Calculated properties

DFT-HSE06 predicts that Hg2S2O7 (space group #15) has a calculated band gap of 4.0 eV.
DFT-HSE06 gives ScNbO4 (space group Pnc2) a calculated band gap of 4.9 eV. Measurements on ScNbO4 (monoclinic wolframite-type, P2/c) find a band gap of 4.8 eV (powder, UV-vis diffuse reflectance).
DFT-HSE06 gives Bi2ZnO4 (space group I222) a calculated band gap of 3.4 eV.
vdW-DF-cx gives ordered Ga0.75Al0.25Se (space group #156) a calculated band gap of 1.1 eV.
DFT-r2SCAN predicts that RbMoO3F (space group #11) has a calculated band gap of 3.6 eV.
DFT-HSE06 gives double perovskite Cs2AgAsCl6 a calculated band gap of 2.0 eV.
DFT-r2SCAN gives ZnNbN2 (space group #160) a calculated band gap of 0.0 eV.
DFT-HSE06 gives Na2PtBr4 (space group #87) a calculated band gap of 2.9 eV.
DFT-PBEsol predicts that YCu (space group Pm-3m) has a calculated band gap of 0.0 eV. As measured, it has a band gap of 0 eV (B2 (CsCl type), a metal, no gap).
DFT-HSE06 predicts that BaTi(PO4)2 (space group #12) has a calculated band gap of 4.5 eV. In experiments on BaTi(PO4)2 (phase not stated), the band gap is 3.8 eV (298 K).
DFT-HSE06 predicts that ZnGeAsP (space group I212121) has a calculated band gap of 1.6 eV.
DFT-PBEsol predicts that YAlSi (space group #63) has a calculated band gap of 0.0 eV.
DFT-HSE06 gives Cd2PbAs2 (space group P-3m1) a calculated band gap of 0.2 eV.
DFT-r2SCAN predicts that K2Zn2AlAs3 (space group #6) has a calculated band gap of 0.9 eV.
DFT-HSE06 gives Cs2TaSbO6 (space group #11) a calculated band gap of 4.3 eV.
DFT-HSE06 gives BaBr2Cl (space group C2/m) a calculated band gap of 3.2 eV.
DFT-HSE06 gives NaTaO3 (space group #160) a calculated band gap of 3.9 eV. In experiments on NaTaO3 (perovskite), the band gap is 4.0 eV (approximate value).
DFT-HSE06 gives kyawthuite (BiSbO4) (space group #15) a calculated band gap of 4.1 eV.
evGW0 gives Hg2O (space group #15) a calculated band gap of 1.6 eV.
DFT-HSE06 predicts that TlCu3Se2 (space group C2/m) has a calculated band gap of 0.8 eV.
DFT-HSE06 predicts that K2MoO3Se (space group #12) has a calculated band gap of 3.4 eV.
DFT-HSE06 gives Tl2BaF4 (space group #139) a calculated band gap of 4.5 eV.
DFT-HSE06 predicts that Cs2GeI3Cl (space group #36) has a calculated band gap of 2.3 eV.
DFT-HSE06 predicts that Li2C2 (space group Immm) has a calculated band gap of 4.7 eV.
an optimally tuned hybrid with spin-orbit coupling gives KAgTe (space group #129) a calculated band gap of 2.0 eV.
DFT-r2SCAN gives MgZn5O6 (space group #156) a calculated band gap of 1.5 eV.
DFT-r2SCAN gives CaI2·H2O (space group #44) a calculated band gap of 3.9 eV.
DFT-HSE06 gives Sr2Mg2AuP3 (space group #194) a calculated band gap of 0.4 eV.
HSE06+D3 gives wurtzite GeSi (space group P63mc) a calculated band gap of 0.9 eV. Experiment gives Si0.5Ge0.5 (alloy, amorphous) an optical gap of 1.45 eV (film, hydrogenated a-Si,Ge:H, about 50 at.% Ge, glow discharge, Tauc plot).
DFT-HSE06 gives β-In2Se3 (space group #166) a calculated band gap of 0.8 eV. In experiments on it, the band gap is 1.42 eV (β, single crystal, extrapolated to 0 K, assuming intrinsic conduction, electrical conductivity).
r²SCAN+rVV10 gives MnAsO4 (space group #109) a calculated band gap of 0.0 eV.
DFT-HSE06 predicts that LiMgN (space group #216) has a calculated band gap of 3.5 eV. When LiMgN (alloy, Fm-3m) is measured, the band gap is 3.2 eV (photoacoustic spectroscopy).